Computed values

rutile TiO2 [P42/mnm] by GGA-PBE → cell volume per atom 11 Å3/atom [experiment: volume = 10.40 Å³/atom (diffraction)]
trigonal InGaNAs [P3m1], (11-20) plane strained biaxially by +1% by r²SCAN → cell volume per atom 19 Å3/atom
tetragonal Lu2ScAlO6 [I4/m] by GGA-PBEsol → cell volume per atom 11 Å3/atom
trigonal MgZnTe2 [P3m1], (0001) plane strained biaxially by +2% by PBE+D3(BJ) → cell volume per atom 31 Å3/atom
Ga5P4As [R3m], at 2 GPa by MACE-MPA-0+D3(BJ) (machine-learned potential) → cell volume per atom 20 Å3/atom
hexagonal Co2MoVP4 [P-6m2], under uniaxial strain of +1.5% in the [0001] direction by MACE-MPA-0 (machine-learned potential) → cell volume per atom 13 Å3/atom
hexagonal PbZnTe2 [P-6m2], at p = 1 GPa by PET-OMat-S+D3(BJ) (machine-learned potential) → cell volume per atom 34 Å3/atom
Fe2CoNi [P4/mmm], -1% biaxial strain in the (001) plane by MEAM (force field) → cell volume per atom 12 Å3/atom
rhombohedral Zn2AsBr [R3m] by vdW-DF → cell volume per atom 29 Å3/atom
rhombohedral CdFeSeTe [R3m] by PET-OMat-S (machine-learned potential) (remark: not the ground state) → cell volume per atom 29 Å3/atom
monoclinic Hf2Ti2VN5 [C2/m], (001) plane strained biaxially by +1% by MACE-MPA-0 (machine-learned potential) → cell volume per atom 11 Å3/atom
trigonal Hg2SeTe [P3m1] by RPBE → cell volume per atom 35 Å3/atom
PdSb2 [Pa-3] by DFT-LDA → cell volume per atom 22 Å3/atom [experiment: volume = 22.45 Å³/atom (diffraction)]
hexagonal La2Ni4Zn3Ge3 [P6/mmm], (0001) plane strained biaxially by -1.2% by SevenNet-0 (machine-learned potential) → cell volume per atom 17 Å3/atom
trigonal VO2 [P3_121] by PET-OMat-S (machine-learned potential) → cell volume per atom 19 Å3/atom [experiment: VO2 (P21/c): volume = 9.79 Å³/atom (diffraction)]
monoclinic InAl3O6 [Cm] by GGA-PBEsol → cell volume per atom 11 Å3/atom
monoclinic SnPbCd2Zn4Te8 [Pm], (010) plane strained biaxially by +2.4% by r²SCAN → cell volume per atom 34 Å3/atom
CoPd2Ni3 [C2], -3% uniaxial strain along [001] by EAM (force field) → cell volume per atom 12 Å3/atom
trigonal Al3GaAs4 [P3m1] by GGA-PBEsol → cell volume per atom 23 Å3/atom
rhombohedral Ag4In4Se7S [R3m] by GGA-PBEsol → cell volume per atom 21 Å3/atom
monoclinic Ga5AlAs6 [Cm], (001) plane strained biaxially by +1.5% by GGA-PBE → cell volume per atom 24 Å3/atom
Zr2GeO6 [P-3m1] by GGA-PBE → cell volume per atom 11 Å3/atom
orthorhombic BaSrTi2O6 [Pmm2] by r²SCAN → cell volume per atom 12 Å3/atom
φ-AgIn2 by PET-OMAD-S (machine-learned potential) → cell volume per atom 22 Å3/atom [experiment: volume = 22.17 Å³/atom (diffraction)]
CdZn3O4 [Imm2] by SevenNet-0 (machine-learned potential) → cell volume per atom 13 Å3/atom
trigonal MoTiS4 [P-3m1], (0001) plane strained biaxially by +3% by PBE+D3(BJ) → cell volume per atom 19 Å3/atom
monoclinic TaVO5 [Pm] by GGA-PBEsol → cell volume per atom 12 Å3/atom [experiment: TaVO5 (Pnma): volume = 16.19 Å³/atom (diffraction)]
cubic Mg3CdO4 [Pm-3m] by LAK → cell volume per atom 11 Å3/atom
Si8C7Ge [Pm], +1% biaxial strain in the (100) plane by GGA-PBEsol → cell volume per atom 12 Å3/atom
tetragonal Sc3InN4 [P4/mmm] by PW91 → cell volume per atom 12 Å3/atom
trigonal GeSn2 [P-3m1], at p = 4.5 GPa by GGA-PBE → cell volume per atom 29 Å3/atom
monoclinic Sc2AlInN4 [Cm] by GGA-PBEsol → cell volume per atom 11 Å3/atom